Simulation summary

Formula	Space group	Case	expt.	Functional	Remark	Result
Ni6GeSi	P4/mmm	neutral Si vacancy, 32-atom cell	-	DFT (PBE)	-	total spin magnetic moment of the cell 3.683 μ_B; largest atomic spin magnetic moment 0.221 μ_B
HfTi2N3(110) slab	No. 139	thickness t = 6.5 Å	-	r²SCAN+rVV10	doubtful: it includes the strain energy of another functional's geometry	surface energy 1.8 J m-2
GeBi2Se4	R3m	Sb substituting for Ge, 1 in 4	-	DFT (LDA)	doubtful: it includes the strain energy of another functional's geometry	substitution energy 0.1 eV
ordered Zr0.5Ti0.5Si	No. 11	neutral Si vacancy (next to 2 Si, 3 Ti and 4 Zr), 32-atom host supercell	-	DFT (PBEsol)	-	mean density of states in a window of roughly ±0.4 eV centred on EF 0.508 states/eV per atom
chalcopyrite CuAlSe2(110) slab	No. 122	thickness t = 4.0 Å	-	RPBE	-	CBM depth below vacuum 3.0 eV
hcp Ni	P63/mmc	(0001) surface, 22.1 Å film	Ni (Fm-3m): work function = 5.03 eV (Richardson plot, bulk metal, thermionic emission)	DFT (LDA)	-	work function Φ 5.5 eV
TaNb3N4	Pmm2	neutral Nb vacancy (site 2 of 3), 32-atom cell, from the pure elements	-	DFT (LDA)	doubtful: it includes the strain energy of another functional's geometry	formation energy 2.5 eV
ordered Zr0.5Ti0.5O2(110) slab	No. 12	thickness t = 10.9 Å	-	PW91	doubtful: it includes the strain energy of another functional's geometry	surface energy 0.6 J m-2
TiNiGe2(100) slab	No. 31	thickness t = 3.9 Å	-	DFT (r2SCAN)	-	work function Φ 4.6 eV
Be3CdS2Te2	R3m	neutral Te vacancy (site 2 of 2), 32-atom cell	-	HSE06@PBE	-	theoretical widest DOS gap near the Fermi level EF 0.695 eV; theoretical energy gap between occupied and unoccupied states 0.695 eV
Au(111) slab	-	thickness t = 4.7 Å	Au (Fm-3m): mean surface energy = 1.39 J/m² (at the melting point)	EAM (force field)	-	surface energy 1.2 J m-2
wurtzite AlAs	P63mc	(10-10) surface, 10.5 Å film	bulk AlAs (F-43m): band gap = 2.16 eV	HSE06@PBE	-	theoretical band-gap energy 2.3 eV
GaAl5N6	R3	Si substituting for Al (site 3 of 3), 1 in 20	-	DFT (LDA)	doubtful: it includes the strain energy of another functional's geometry	substitution energy 3.0 eV
KF	Fm-3m	(110) surface, 20.6 Å film	KF (Fm-3m): ionisation energy = 10.44 eV (photoelectric threshold)	r²SCAN+D3(BJ)-ATM	-	VBM depth below vacuum 5.9 eV
sillimanite (Al2SiO5)	-	P on the O site (next to 1 Si), substitution level 1/20	-	DFT (r2SCAN)	-	substitution energy 8.8 eV
In3Ga2Al3PN7	No. 8	-	-	vdW-DF	-	ΔEf -0.6 eV atom⁻¹
MoWN2	P3m1	In substituting for W (site 1 of 2), 1 in 8	-	DFT (PBEsol)	-	a 2.851 Å; unit-cell edge length c 11.44 Å; ⟨dNN⟩ (dopant site, 6-fold coordination) 2.271 Å; ΔV/V (per-atom volumes) 1.343 %
Li3VO4	No. 31	neutral antisite Li on the vanadium sublattice, 32-atom host supercell	undoped Li3VO4 (Pmn21): optical gap = 3.87 eV (single crystal, UV-visible transmission edge)	hybrid DFT (HSE06)	-	theoretical widest DOS gap near the Fermi level EF 3.769 eV; theoretical energy gap between occupied and unoccupied states 3.769 eV
InGa2AlP3N	No. 6	-	-	DFT (PBEsol)	-	mean interatomic distance between nitrogen and its 4 nearest neighbouring atoms 2.090 Å; mean interatomic distance between phosphorus and its 4 nearest neighbouring atoms 2.379 Å
SbSeBr	No. 62	neutral Sb vacancy, 24-atom host supercell	-	PBE+D3(BJ)	doubtful	total spin magnetic moment of the cell 0.332 μ_B; largest atomic spin magnetic moment 0.098 μ_B
Cu4InGa3O8	P2/m	-	-	rVV10	doubtful: it includes the strain energy of another functional's geometry	ΔEf -1.4 eV atom⁻¹
Cs2SnF6	No. 164	-	-	HSE06@PBE	-	theoretical band-gap energy 7.7 eV
ThMn2Ge2(100) slab	No. 139	thickness t = 4.0 Å	-	DFT (PBEsol)	-	surface energy 1.9 J m-2
ordered Zn0.5Cd0.5SnO3	No. 146	-	-	MACE-MPA-0 (machine-learned potential)	-	average volume per atom 13 Å³ per atom
ordered Sn0.2Si0.8C	No. 156	B on the C site (site 1 of 5), with 5% boron	-	DFT (PBE)	doubtful	total spin magnetic moment of the cell 0.245 μ_B; largest atomic spin magnetic moment 0.032 μ_B
rutile GeO2(100) slab	-	thickness t = 4.5 Å	-	SevenNet-0 (machine-learned potential)	-	surface energy 0.7 J m-2
ordered Ge0.875Sn0.125	No. 156	P on the Ge site (site 6 of 7), substitution level 1/28	-	DFT (r2SCAN)	doubtful: it includes the strain energy of another functional's geometry	substitution energy 0.5 eV
Si5C	I-4m2	neutral C vacancy, 30-atom cell, Si-rich	-	DFT (PBEsol)	-	formation energy 1.8 eV
Fe2B	No. 140	neutral Fe vacancy, supercell of 24 atoms, under boron-rich conditions	-	DFT (r2SCAN)	doubtful: it includes the strain energy of another functional's geometry	formation energy 1.4 eV
ordered Na0.5Li0.5Cl(11-20) slab	No. 166	thickness t = 9.4 Å	-	DFT (PBEsol)	-	CBM depth below vacuum 1.7 eV
In2GaAs3	Cc	(010) surface, 12.6 Å film	-	DFT (r2SCAN)	doubtful: it includes the strain energy of another functional's geometry	surface energy 0.6 J m-2
ordered In0.5Ga0.5Sb	No. 156	-	-	PET-OMAD-S (machine-learned potential)	-	K0 44 GPa